First-principles data

Within HSE06@PBE, HfSiO4 (Cmmm) (-0.75% uniaxial strain along [001]) is found to have a calculated direct band gap of 3.678 eV.
Within PBE, ordered Zr0.5Ti0.5O2 (P2/c) is found to have a calculated direct band gap of 2.804 eV. When Zr0.5Ti0.5O2 (alloy, Pbcn) is measured, the band gap is 3.65 eV (diffuse reflectance at room temperature).
A two-dimensional (2D) nanosheet of WSSe (+1.5% uniaxial strain along the shortest lattice vector) was studied in WC, where its calculated direct band gap equals 1.799 eV.
GaAlN2 (P3m1) (-0.75% uniaxial strain along [0001]) was studied in HSE06@PBE, where its calculated direct band gap equals 3.900 eV.
TiO2 (titanium dioxide) (Pnma) was studied in HSEsol, where its calculated direct band gap equals 4.843 eV. As measured, TiO2 (anatase, I41/amd) has a smallest direct gap of 3.5 eV.
Within GLLB-SC, a two-dimensional (2D) nanosheet of W2MoS5Se (-0.5% uniaxial strain along the shortest lattice vector) is found to have a calculated direct band gap of 2.400 eV.
Within LDA, 3C-SiC (F-43m) is found to have a calculated direct band gap of 4.601 eV. Experimentally, SiC (F-43m) has a smallest direct gap of 6.0 eV (3C, 298 K).
LaLuO3 (P21/m) (+2.4% biaxial strain in the (100) plane, other dimensions held) was studied in PBEsol, where its calculated direct band gap equals 3.970 eV. When unstrained LaLuO3 (perovskite, Pnma) is measured, the optical gap is 5.6 eV.
Within HSE06, a two-dimensional (2D) nanosheet of ScSbSeTe2 is found to have a calculated direct band gap of 1.595 eV.
TiGeO4 (R-3m) was studied in PBEsol, where its calculated direct band gap equals 4.063 eV.
cubic indium phosphide (F-43m) was studied in GW (G₀W₀@PBE), where its calculated direct band gap equals 1.206 eV. When it is measured, the band gap is 1.3 eV (300 K).
ordered Cs0.5Na0.5Cl (R-3m) (-1.5% (0001) biaxial strain) was studied in PBEsol+SOC, where its calculated direct band gap equals 4.450 eV.
Within PBE0, Y2GaAlN4 (P2/m) is found to have a calculated direct band gap of 2.901 eV.
CSi2O6 (C222) was studied in PW91, where its calculated direct band gap equals 6.049 eV.
Within HSE06@PBE, wurtzite ZnSe (P63mc) (-1% biaxial strain in the (0001) plane) is found to have a calculated direct band gap of 2.193 eV. In experiments on unstrained ZnSe (wurtzite, P63mc), the band gap is 2.8 eV.
Within PBE0, CaInNH2 (P-6m2) (at 3 GPa) is found to have a calculated direct band gap of 2.278 eV.